DFT results

compound & space group & system & theory & remark & VBM depth below vacuum [eV] & measured \\
\hline
CaTe & - & (110) film, about 9 Å thick, with zinc in place of the outermost calcium & DFT (PBE) & - & 5.57 & - \\
In3GaTe2Se2 & Cm, #8 & sheet, 1 layer thick & PBE+D3(BJ) & doubtful & 5.61 & - \\
In2CS & R3m, #160 & (11-20) slab, 7.6 Å thick film & rSCAN & - & 5.12 & - \\
TaIrS4 & Pmn21 & sheet, 2 layers & PBE+D3(BJ) & doubtful & 5.61 & - \\
Cd2SeTe & P3m1 & (11-20) surface, 6.8 Å film & DFT-LDA & - & 5.70 & - \\
WSSe & P-3m1 & sheet, 3 layers & HSE06 hybrid DFT & doubtful & 5.56 & - \\
InScO3 & R3c, #161 & (11-20) slab, 8.2 Å thick film & DFT-LDA & - & 6.81 & - \\
InAlGa2P4 & Cm, #8 & (010) slab, 9.9 Å thick film & DFT (PBE) & - & 5.45 & - \\
HfO2 & - & (100) film, film thickness ~10 Å & DFT (PBE) & - & 7.00 & - \\
Be3Zn3S4Se2 & Cm & (010) surface, 11.2 Å film & DFT (PBEsol) & - & 6.19 & - \\
tetragonal SnF2 & - & (001) slab, 10.3 Å thick film & HSE06 hybrid DFT & doubtful: the step to a band edge, which was taken from another method's bands, may not hold here & 6.18 & - \\
KSbSe2 & P2/c, #13 & (001) slab, 6.3 Å thick film & r2SCAN meta-GGA & - & 5.06 & - \\
Ge2BiSbTe5 & Cm & (010) surface, 12.1 Å film & DFT (PBE) & - & 4.62 & - \\
Sc2InN3 & C2/m & (100) surface, 14.4 Å film & DFT (PBEsol) & - & 4.12 & - \\
Ga2CS & R3m, #160 & (11-20) slab, 8.8 Å thick film & DFT (PBEsol) & - & 5.01 & - \\
Rb2SnF6 & P-3m1 & (10-10) surface, 10.7 Å film & PW91 & - & 7.29 & - \\
alpha-SnSe & Pnma & sheet, 3 layers & MS2 & - & 4.46 & SnSe (orthorhombic (GeS-type, Pnma)): ionisation energy = 4.92 eV ((100) face, XPS secondary cut-off) \\
ordered Al0.5Ga0.5As & Cm, #8 & (010) slab, 17.9 Å thick film & DFT-LDA & - & 5.28 & - \\
wurtzite CdSe & - & (11-20) slab, 8.6 Å thick film & r2SCAN meta-GGA & - & 6.12 & CdSe (wurtzite, P63mc): ionisation energy = 6.5 eV \\
rock-salt BaTe & Fm-3m & (110) surface, 14.7 Å film & HSE06 hybrid DFT & - & 4.42 & BaTe (cubic, Fm-3m): ionisation energy = 4.8 eV (298 K, photoelectric threshold) \\
ordered Sc0.8In0.2N & C2/m, #12 & (110) slab, 12.1 Å thick film & DFT (PBEsol) & - & 3.96 & - \\
4H-SnS2 & P63mc & sheet, 4 layers & PBE+D3 & doubtful & 6.82 & SnS2 (P-3m1): ionisation energy = 6.44 eV (single crystal, 300 K, slight surface contamination, possible band bending, XPS) \\
ordered CsBr0.5I0.5 & P4/mmm, #123 & (110) slab, 15.5 Å thick film & DFT (PBE) & - & 5.04 & - \\
Si2GeSn & P3m1 & (11-20) surface, 8.1 Å film, hydrogen-capped & DFT-LDA & - & 4.80 & - \\
β-GaSe & P63/mmc & sheet, 3 layers & PBEsol+D3 & - & 5.22 & GaSe (phase not stated): ionisation energy = 5.4 eV \\
LaAgO2 & P6_3/mmc, #194 & (11-20) slab, 9.6 Å thick film & DFT (PBE) & - & 4.10 & - \\
AlN & - & (10-10) slab, 10.8 Å thick film & PBE+D3 & - & 5.63 & AlN (P63mc): ionisation energy = 9.5 eV (air-exposed epitaxial film, unchanged after sputter and anneal, synchrotron ARUPS) \\
As & - & substitutional Se atom (Se_As) in a sheet, in-plane ε_xx = ε_yy = +2%, 1/32 substitution & HSE06+D3(BJ) & - & 3.96 & - \\
GeC & P-6m2 & sheet, 1 layer & rev-vdW-DF2 & - & 4.99 & - \\
In2GaN3 & Cmc2_1, #36 & (100) slab, 5.2 Å thick film & HSE06@PBE & - & 5.74 & - \\
14H-CdI2 & - & sheet, 1 layer thick & PBE+D3(BJ) & - & 6.28 & - \\
TiGeO4 & Pmn2_1, #31 & (100) slab, 8.7 Å thick film & r2SCAN meta-GGA & - & 6.80 & - \\